Calculated properties

When defect chalcopyrite HgGa2S4 (I-4) is calculated with PBEsol, the bulk modulus is 41 GPa. In the lab, it shows a bulk modulus of 48.4 GPa (powder, high-pressure XRD in methanol-ethanol). We ran PBEsol on NaCl-type SeSr (shear strain of +4.5% between the [001] and [110] directions) and found that its bulk modulus is 46 GPa. Experiment gives SeSr (Fm-3m) a bulk modulus of 45 GPa (powder, high-pressure X-ray diffraction). We ran PBEsol on IMg2P (R-3m) and found that its bulk modulus is 48 GPa. We ran PBEsol on CuAu-ordered AlAs2Ga (P-4m2) (uniaxial strain ε = -1.2% along [001]) and found that its bulk modulus is 72 GPa. We ran PBEsol on Heusler AlNbRu2 (at p = 12 GPa) and found that its bulk modulus is 302 GPa. We ran PET-OMAD-S (machine-learned potential) on MgS3Ti (R-3) and found that its bulk modulus is 77 GPa. When W2Ge3 (I4/mmm) is calculated with PET-OMAD-S (machine-learned potential), the bulk modulus is 198 GPa. When PbNb2O6 (P-31m) is calculated with PET-MAD-S 1.6 (machine-learned potential), the bulk modulus is 100 GPa. When LuRu (Pm-3m) is calculated with PBEsol, the bulk modulus is 142 GPa. We ran PET-MAD-S 1.6 (machine-learned potential) on AlCuHf2 (Fm-3m) and found that its bulk modulus is 118 GPa. We ran r²SCAN on Al2Ru3Ta (P4/mmm) and found that its bulk modulus is 237 GPa. When antiperovskite InNSc3 (Pm-3m) is calculated with PBEsol, the bulk modulus is 115 GPa.